When Ca3ZnGe5O14 (space group P321) is calculated with HSE06, the calculated least direct gap is 4.61 eV and the calculated band gap with spin-orbit coupling is 4.54 eV.
We ran HSE06 on Rb2PbSi2O7 (space group C2/c) and found that its calculated least direct gap is 3.72 eV, its calculated band gap with spin-orbit coupling is 3.74 eV and its calculated least direct gap with spin-orbit coupling is 3.74 eV.
We ran HSE06 on Fe4Mg3Mo6O24 (space group P-1, no. 2) and found that its calculated least direct gap is 1.92 eV.
When C4CdFe3O12 (space group P1, no. 1) is calculated with HSE06, the calculated least direct gap is 3.32 eV.
We ran HSE06 on Bi2O12PdSe4 (space group P21/c, no. 14) and found that its calculated least direct gap is 3.88 eV, its calculated band gap with spin-orbit coupling is 3.74 eV and its calculated least direct gap with spin-orbit coupling is 3.77 eV. As measured, it has a band gap of 2.06 eV (powder, diffuse reflectance absorption edge).
When S4SrTm2 (space group Pnma, no. 62) is calculated with r²SCAN (remark: 4f levels left out), the calculated least direct gap is 2.21 eV.
We ran HSE06 on KZnB3O6 (space group P-1) and found that its calculated least direct gap is 6.57 eV and its calculated band gap with spin-orbit coupling is 6.41 eV.
When C6CaN6O6Ra2 (space group R-3, no. 148) is calculated with HSE06, the calculated least direct gap is 6.11 eV, the calculated band gap with spin-orbit coupling is 6.06 eV and the calculated least direct gap with spin-orbit coupling is 6.11 eV.
When C16H13Cl (space group P-1, no. 2) is calculated with HSE06, the calculated least direct gap is 4.09 eV and the calculated band gap with spin-orbit coupling is 4.01 eV.
When K2BrCl8 (space group P-1) is calculated with r²SCAN+rVV10, the calculated least direct gap is 0.33 eV.
We ran r²SCAN+U on Ni2ScTaO6 (space group R3) and found that its calculated least direct gap is 3.81 eV and its calculated band gap with spin-orbit coupling is 3.58 eV.
When Cs2Cu3KP2 (space group R-3m, no. 166) is calculated with r²SCAN+rVV10, the calculated least direct gap is 1.58 eV.
We ran HSE06 on C5H4NBr3 (space group C2/m, no. 12) and found that its calculated least direct gap is 3.30 eV and its calculated band gap with spin-orbit coupling is 3.18 eV.
We ran HSE06 on Fe3Li5O10Sn2 (space group P-1, no. 2) and found that its calculated least direct gap is 1.71 eV and its calculated band gap with spin-orbit coupling is 1.65 eV.
We ran HSE06 on ZnSnF4 (space group P-1) and found that its calculated least direct gap is 4.27 eV, its calculated band gap with spin-orbit coupling is 4.25 eV and its calculated least direct gap with spin-orbit coupling is 4.25 eV.
When LiNbO3-type LiO3Re is calculated with HSE06, the calculated least direct gap is 0.73 eV.
We ran HSE06 on CsLaTeBr2 (space group Cmcm) and found that its calculated least direct gap is 1.83 eV, its calculated band gap with spin-orbit coupling is 1.53 eV and its calculated least direct gap with spin-orbit coupling is 1.53 eV.
We ran HSE06 on KLi2Bi3S6 (space group C2/m) and found that its calculated least direct gap is 2.17 eV, its calculated band gap with spin-orbit coupling is 1.37 eV and its calculated least direct gap with spin-orbit coupling is 1.60 eV.
When C8H7IO2Ru (space group P-1, no. 2) is calculated with r²SCAN+rVV10, the calculated least direct gap is 2.56 eV and the calculated band gap with spin-orbit coupling is 2.46 eV.
We ran HSE06 on hexagonal Ga2S3 and found that its calculated least direct gap is 2.93 eV and its calculated band gap with spin-orbit coupling is 2.93 eV. Experimentally, Ga2S3 (monoclinic, Cc) has a band gap of 3.05 eV (single crystal, 300 K, thermoreflectance). Experimentally, Ga2S3 (α) has an optical gap of 3.42 eV (77 K).
When CoCs2O12U3 (space group R-3m, no. 166) is calculated with HSE06, the calculated least direct gap is 2.34 eV and the calculated band gap with spin-orbit coupling is 1.94 eV.
When CsScV2O7 (space group C2) is calculated with HSE06, the calculated least direct gap is 5.05 eV and the calculated band gap with spin-orbit coupling is 5.05 eV.
When O13Si3SrY4 (space group P63, no. 173) is calculated with HSE06, the calculated least direct gap is 6.50 eV and the calculated band gap with spin-orbit coupling is 6.50 eV.
We ran r²SCAN+rVV10 on AlHS2 (space group Cmc21, no. 36) and found that its calculated least direct gap is 2.28 eV.